First-principles data

cesium palladium fluoride (Cs2PdF6) (P-3m1)
functional: r²SCAN
cell length a: 6.193 Å
density: 4.844 g/cm^3
average distance from each atom to its closest neighbor: 2.191 Å
d_min(F–first shell): 1.923 Å
first-shell F bond distance (max.): 1.923 Å

chalcopyrite AGSe
functional: r²SCAN
cell length a: 6.015 Å
cell length c: 11.00 Å
density: 5.600 g/cm^3
average distance from each atom to its closest neighbor: 2.480 Å
experiment: a = 5.989 Å (powder X-ray diffraction), density 5.7 g/cm³ (chalcopyrite, 298 K)